Computed values

DFT-PBEsol gives B1 PbTe (uniaxial strain ∥ [001]: +2.4%, transverse dimensions constant) (remark: without LO-TO splitting) a highest-frequency Γ mode without LO–TO splitting of 45 cm⁻¹. Measurements on unstrained PbTe (rocksalt, Fm-3m) find a highest zone-centre phonon of 25.81 cm⁻¹ (single crystal, 100 K, inelastic neutron scattering). SevenNet-l3i5 (machine-learned potential) predicts that the strontium chloride SrCl2 (Pnnm, orthorhombic) (remark: doubtful) has a cell volume per atom of 34.3 A^3/atom. Experiment gives SrCl2 (Fm-3m) a volume of 28.30 Å³/atom (diffraction). DFT-r2SCAN gives the platinum palladium nickel silicide PtPdNiSi6 (Imm2, orthorhombic) a cell volume per atom of 15.0 A^3/atom. MACE-MPA-0 (machine-learned potential) gives Rb6O2ClI (P4/mmm, tetragonal) a bulk elastic modulus of 19 GPa. mBJ predicts that Sn3SiO8 (R-3, rhombohedral) (uniaxial strain ∥ [11-20]: +3%) has a calculated smallest direct gap of 2.519 eV. DFT-PBE predicts that the scandium tantalum oxide ScTaO4 (Pnc2, orthorhombic) (uniaxial strain ∥ [001]: +1.6%) has a cell volume per atom of 12.0 A^3/atom. DFT-PBE gives the calcium zinc silicide CaZn2Si2 (P4/nmm, tetragonal) a heat of formation of -0.24 eV per atom. DFT-PBEsol gives the cesium copper chloride CsCu2Cl3 (Cmcm, orthorhombic) (with the lattice vectors of CsCu2Br3) a mean nearest-neighbour distance of 2.505 Å and a mean radius of the first coordination shell around the chlorine site of 2.367 Å. r2SCAN+D3(BJ) gives SnMgO2 (P4mm) (at 4 GPa) a change in cell volume of -11.77 %. PET-OMat-S (machine-learned potential) predicts that marcasite-type RuTe2 (remark: without LO-TO splitting) has a highest-frequency Γ mode without LO–TO splitting of 227 cm⁻¹. In experiments on RuTe2 (Pa-3), the highest zone-centre phonon is 247 cm⁻¹ (single crystal, 80 K, far-infrared reflectance peak). DFT-r2SCAN gives the strontium zirconium titanium oxide Sr2ZrTiO6 (Fm-3m, cubic) (uniaxial strain ∥ [001]: -3%) a volumetric mass density of 5.299 g/cc, a mean nearest-neighbour distance of 2.121 Å, a minimum first-shell coordination distance d_min of Ti of 1.890 Å, a longest center-to-vertex distance in the Ti coordination polyhedron of 1.973 Å and a mean strain normal to the load axis of 0.667 %. DFT-PBEsol gives the gold copper silicide Au3CuSi4 (P2/m, monoclinic) a D(E) averaged from about 0.2 eV below to about 0.2 eV above EF of 0.343 states/eV per atom. DFT-r2SCAN predicts that the hafnium tantalum silicide HfTaSi (Ima2, orthorhombic) has a cell volume per atom of 17.1 A^3/atom. PBEsol0 predicts that h-ScN (uniaxial strain ∥ [0001]: -2%) has a calculated band gap of 2.06 eV. In the lab, unstrained ScN (Fm-3m) shows a band gap of 0.9 eV. DFT-PBEsol predicts that MnCr2O4 (F-43m) has an average electron effective mass of 1.19 mₑ. PET-MAD-S 1.6 (machine-learned potential) gives TaW3CN3 (P3m1, trigonal) a heat of formation of -0.41 eV per atom. SevenNet-l3i5 (machine-learned potential) predicts that the barium tantalum titanium oxide Ba2TaTiO6 (Fm-3m, cubic) has a lowest zone-center optical phonon frequency (negative if imaginary) of 110.1 cm⁻¹. DFT-r2SCAN predicts that B2 TiRu (Pm-3m, cubic) (remark: doubtful: it includes the strain energy of another functional's geometry) has a heat of formation of -0.84 eV per atom. When TiRu (Pm-3m) is measured, the formation enthalpy is -154 kJ/mol (calorimetry). DFT-PBE gives the gallium aluminum antimonide GaAlSb2 (R3m, rhombohedral) a cell volume per atom of 30.1 A^3/atom. DFT-PBE predicts that KLaSn2O6 (P4/mmm) has a cell parameter a of 4.088 Å, a lattice parameter c of 8.243 Å, a volumetric mass density of 6.165 g/cc, a mean nearest-neighbour distance of 2.205 Å, a minimum first-shell coordination distance d_min of La of 2.715 Å and a longest center-to-vertex distance in the La coordination polyhedron of 2.891 Å. DFT-PBEsol predicts that the Ni-Cu compound NiCu3 (R-3m, rhombohedral) (+2% (0001) biaxial strain, out-of-plane dimension fixed) has a D(E) averaged from about 0.2 eV below to about 0.2 eV above EF of 0.530 states/eV per atom, a Fermi-surface average of vF of 5.313 10⁵ m/s, a strain energy per atom of 10.66 meV per atom and a mean biaxial stress (tension positive) of 7.643 GPa. DFT-PBEsol predicts that half-Heusler LiZnAs (F-43m, cubic) has a bulk elastic modulus of 60 GPa. WC predicts that Mg2HfSiO6 (Cc, monoclinic) (remark: doubtful) has a hole effective mass (harmonic mean over directions) of 2.859 mₑ. PET-MAD-S 1.6 (machine-learned potential) predicts that Sn5Ge2Si5 (Pmm2, orthorhombic) has a lowest zone-center optical phonon frequency (negative if imaginary) of 40.88 cm⁻¹. rigid-ion Morse (force field) gives GeSiO4 (Cmmm, orthorhombic) (uniaxial strain ∥ [001]: +2%, transverse dimensions constant) (remark: without LO-TO splitting) a highest-frequency Γ mode without LO–TO splitting of 978 cm⁻¹. DFT-PBEsol predicts that the cesium lanthanum molybdenum oxide CsLaMoO5 (P4/nmm, tetragonal) (P = 3 GPa) has a change in cell volume of -7.626 %. HSE06@PBE gives Al3NO3 (R-3m, rhombohedral) (uniaxial strain ∥ [0001]: +2%, transverse dimensions constant) a calculated smallest direct gap of 5.628 eV. PET-OMat-S (machine-learned potential) predicts that D023 TiAl3 (I4/mmm, tetragonal) has a cell volume per atom of 15.8 A^3/atom. RPBE predicts that Cs2Pt3S2Se2 (Fmm2, orthorhombic) ((001)-plane biaxial strain: +2%) (remark: doubtful) has an average electron effective mass of 1.09 mₑ. GW (G0W0 from PBE) predicts that cubic perovskite CsCaF3 (Pm-3m, cubic) has a calculated band gap of 10.44 eV. DFT-PBEsol predicts that Zr2CO (R-3m) (remark: doubtful: it includes the strain energy of another functional's geometry) has a heat of formation of -1.91 eV per atom. PET-MAD-S 1.6 (machine-learned potential) predicts that TaNb5Sb6 (Cm) has a GH of 50.36 GPa, a VRH-averaged elastic modulus E of 131.8 GPa, a ν_VRH of 0.308, a vL (polycrystal) of 4.516 km s⁻¹, a transverse wave speed cT in a polycrystalline solid of 2.378 km s⁻¹ and a Debye temperature ΘD from the average sound velocity of 285.2 K.